DFT results

According to PBEsol, YIrInGa<sub>4</sub> (space group P4/mmm, no. 123) has a density of states within about 0.2 eV of the Fermi level of 0.288 states/eV per atom. At the optB88-vdW level, AgAl2S4 (space group P-42m) (+0.5% biaxial strain in the (001) plane) shows a density of states within about 0.2 eV of the Fermi level of 0.602 states/eV per atom, an energy relative to the unstrained cell of 0.331 meV/atom and a mean in-plane stress, positive in tension of 0.414 GPa. According to HSE06, InAl<sub>3</sub>As<sub>4</sub> (space group I4/mmm, no. 139) has a density of states within about 0.2 eV of the Fermi level of 0.369 states/eV per atom. At the PBEsol level, TaWGe<sub>2</sub>Si<sub>2</sub> (space group C2/m, no. 12) (at 2.5 GPa) shows a density of states within about 0.2 eV of the Fermi level of 0.235 states/eV per atom. According to r2SCAN, Au<sub>5</sub>Sn (space group R32, no. 155) (+1.5% shear strain between [0001] and [1-100]) has a density of states within about 0.2 eV of the Fermi level of 0.267 states/eV per atom and a shear stress of 0.432 GPa. According to BLYP, Ir<sub>3</sub>PtCu (space group R3m, no. 160) (at 2.5 GPa) has a density of states within about 0.2 eV of the Fermi level of 1.117 states/eV per atom. At the PBEsol level, PdZn (space group Pmmn, no. 59) shows a density of states within about 0.2 eV of the Fermi level of 0.323 states/eV per atom, a mean Fermi velocity of 8.130 10⁵ m/s, a shear modulus (Hill average) of 34.80 GPa, a Young's modulus (Hill average) of 96.88 GPa, a Poisson's ratio (Hill average) of 0.392 and a longitudinal speed of sound in a polycrystal of 4.392 km/s. According to PBEsol, Pd<sub>2</sub>AuAgSn<sub>4</sub> (space group P-3m1, no. 164) (on the lattice of Pd2AuCuSn4) has a density of states within about 0.2 eV of the Fermi level of 0.378 states/eV per atom. At the r2SCAN level, Ti<sub>3</sub>Ga (space group I4/mmm, no. 139) (+3% biaxial strain in the (001) plane, other dimensions held) shows a density of states within about 0.2 eV of the Fermi level of 0.874 states/eV per atom, a mean Fermi velocity of 2.525 10⁵ m/s, an energy relative to the unstrained cell of 22.51 meV/atom and a mean in-plane stress, positive in tension of 7.648 GPa. At the r2SCAN level, Ti<sub>2</sub>W<sub>2</sub>Co<sub>2</sub>NiPt (space group Cmmm, no. 65) (+1% biaxial strain in the (001) plane) shows a density of states within about 0.2 eV of the Fermi level of 0.888 states/eV per atom, an energy relative to the unstrained cell of 2.062 meV/atom and a mean in-plane stress, positive in tension of 2.499 GPa. At the rVV10 level, tin sesquiselenide (space group R-3m, no. 166) shows a density of states within about 0.2 eV of the Fermi level of 0.178 states/eV per atom. According to r2SCAN, UCu<sub>2</sub>Si<sub>2</sub> (space group P4/nmm, no. 129) (+3% biaxial strain in the (100) plane, other dimensions held) has a density of states within about 0.2 eV of the Fermi level of 0.693 states/eV per atom, a spin polarisation near the Fermi level of 53.09 % and a largest spin moment on one atom of 2.425 μB. As measured, unstrained UCu2Si2 (I4/mmm) has an ordered moment of 2 μB (for U, neutron powder diffraction).